Calculated properties

rev-vdW-DF2 predicts that BiSBr [P63mc] has a volume of 29.9 Å³ per atom. Experimentally, BiSBr (Pnma) has a volume of 26.00 Å³/atom (diffraction).
r²SCAN+D3(BJ) gives CuC2N3 [Cmcm] a volume of 12.8 Å³ per atom.
HSE06 predicts that K2Cu2SeS [C2/m] has a volume of 23.3 Å³ per atom.
r²SCAN+D3(BJ) gives CdI2-type SnSe₂ (-1% uniaxial strain parallel to [0001]) a volume of 26.1 Å³ per atom. Measurements on unstrained SnSe2 (P-3m1) find a volume of 25.73 Å³/atom (diffraction).
PBEsol predicts that SnGaO₃ [P3̄1m] has a volume of 14.7 Å³ per atom.
r²SCAN+rVV10 predicts that AlB₂N₃ [Cm] has a volume of 8.6 Å³ per atom.
PBEsol gives InZnNb₄Hf₄ [Cmmm] a volume of 19.0 Å³ per atom.
r2SCAN predicts that Sn₂Pd₂AuSb [R3̄m] has a volume of 21.8 Å³ per atom.
r²SCAN+D3(BJ) predicts that ZrTeHI [R3m] has a volume of 22.9 Å³ per atom.
HSE06 gives InKRb₂IBr₃ [Pm] a volume of 42.0 Å³ per atom.
PET-OMat-S (machine-learned potential) gives CrSi₂ [P4/mmm] (remark: not the ground state) a volume of 13.6 Å³ per atom. In experiments on CrSi2 (P6422), the volume is 12.02 Å³/atom (diffraction).
PBEsol gives MgLa2HfO6 [R-3] a volume of 12.8 Å³ per atom.